| Compound | Space group | System | Theory | Remark | Result | experiment |
|---|---|---|---|---|---|---|
| BaZrN2 | P4/nmm | +3% uniaxial strain along [001] | TASK | - | directionally averaged hole effective mass (harmonic mean) 0.624 mₑ | - |
| MnPdPtO6 | #149 | - | rMGGAC | - | magnetic moment 0.33 Bohr magnetons per atom | - |
| NdSBr | P4/nmm | - | PBEsol | - | magnetic moment 1.00 Bohr magnetons per atom | - |
| KYHfTiO6 | #216 | at 2 GPa | r2SCAN | - | mean atomic volume 12.4 A^3/atom | - |
| SiMnSe4 | #12 | -1% biaxial strain in the (100) plane | HSE12s | - | magnetic moment 0.50 Bohr magnetons per atom | - |
| WNi2Zn3 | #123 | - | r2SCAN+rVV10 | - | mean atomic volume 12.5 A^3/atom | - |
| Pt3CuNi4 | #25 | - | HSE06 | doubtful | mean atomic volume 13.2 A^3/atom | - |
| B-type scandium(III) oxide | - | at 3 GPa | r2SCAN+D3(BJ) | - | theoretical minimum direct band gap 4.362 eV | Sc2O3 (Ia-3) at ambient pressure: band gap = 5.7 eV |
| PdCo3Au3In5 | #156 | - | r2SCAN | - | magnetic moment 0.40 Bohr magnetons per atom | - |
| Ga2Al6N4Sb3As | #8 | - | PBEsol | - | average DOS within approximately ±0.4 eV of the Fermi level 0.251 states/eV per atom | - |
| Ga4Al3NAs6 | R3m | - | GW (G0W0 from HSE06) | - | theoretical minimum direct band gap 0.639 eV | - |
| Cr3Hf2Ta3C8 | #10 | +1.5% uniaxial strain along [001] | PET-OMat-S (machine-learned potential) | - | mean atomic volume 10.7 A^3/atom | - |
| KScBi2O6 | #146 | - | r2SCAN | - | compression modulus 107 GPa | - |
| K2SnHfSe4 | Cmmm | P2/m order with 62% unlike pairs | B1WC | doubtful: it includes the strain energy of another functional's geometry | energy difference ΔE with respect to the P2/m arrangement having 46% dissimilar-atom pairs 278.5 meV per atom | - |
| Fe2Ru5Si | #55 | - | HSE06 | not the ground state | mean atomic volume 13.0 A^3/atom | - |
| CaFeNiSi2 | #119 | -3% biaxial strain in the (001) plane | WC | - | average DOS within approximately ±0.2 eV of the Fermi level 0.448 states/eV per atom; E_strained − E_unstrained 21.76 meV per atom; average in-plane stress (tensile positive) -7.990 GPa | - |
| monostrontium ruthenate (SrRuO3) | #194 | - | PBEsol | - | mean atomic volume 12.2 A^3/atom | SrRuO3 (Pnma): volume = 12.08 Å³/atom (diffraction) |
| Ca3AsBrCl2 | P4/mmm | - | BLYP | - | shear modulus (VRH average) 23.14 GPa; isotropic Young's modulus in the Voigt–Reuss–Hill (VRH) scheme 56.75 GPa; c11 73.90 GPa; c12 13.03 GPa; c13 14.37 GPa | - |
| Sc2Pt2Al | #71 | - | PET-OMat-S (machine-learned potential) | - | formation energy -1.13 eV per atom | - |
| ZnSiBiSb | #24 | - | vdW-DF3-opt2 | - | mean atomic volume 29.1 A^3/atom | - |
| TaAg | P4/mmm | - | PBEsol | - | c13 159.0 GPa; c33 215.5 GPa; c44 98.73 GPa; VRH Poisson's ratio 0.382; polycrystalline longitudinal sound velocity 4.102 km/s; speed of sound (shear waves, polycrystal) 1.790 km/s | - |
| ordered Sn0.6Si0.1Ge0.3 | #44 | at 0.5 GPa | LDA | - | theoretical VBM–CBM gap 0.00 eV | - |
| lutetium monoselenide (LuSe) | #194 | on the lattice of LuTe | BEEF-vdW | - | theoretical VBM–CBM gap 0.00 eV | - |
| ordered HgSn0.5Si0.5As2 | #121 | - | SCAN | doubtful: it includes the strain energy of another functional's geometry | formation energy 0.02 eV per atom | - |
| InB2Sb3 | Imm2 | - | r2SCAN | - | average DOS within approximately ±0.2 eV of the Fermi level 0.054 states/eV per atom | - |
| MgInCl5 | #71 | - | MS2 | - | formation energy -1.38 eV per atom | - |
| strontium calcium orthosilicate (SrCaSiO4) | #63 | - | r2SCAN | - | shear modulus (VRH average) 95.10 GPa; isotropic Young's modulus in the Voigt–Reuss–Hill (VRH) scheme 236.3 GPa; VRH Poisson's ratio 0.242; polycrystalline longitudinal sound velocity 7.810 km/s; speed of sound (shear waves, polycrystal) 4.554 km/s | - |
| Pt5NiPdSi2 | #119 | - | PBEsol | - | mean atomic volume 15.6 A^3/atom | - |
| A15 Mo3Ge | #223 | - | LDA (VWN) | - | theoretical VBM–CBM gap 0.00 eV | band gap = 0 eV (A15, a metal, no gap) |
| CuAg | #51 | - | PBEsol | - | mean atomic volume 14.1 A^3/atom | - |
| Y2TeO6 | #121 | - | HSE06 | - | mass per unit volume 5.203 g/cm³; mean distance to the closest neighbouring atom 2.006 Å; a-axis lattice constant 4.050 Å; lattice parameter c 15.62 Å; avg. NN distance at the Te site (4 neighbors) 1.798 Å | - |
| LuCuBi2 | #129 | - | r2SCAN | - | average DOS within approximately ±0.2 eV of the Fermi level 0.311 states/eV per atom | - |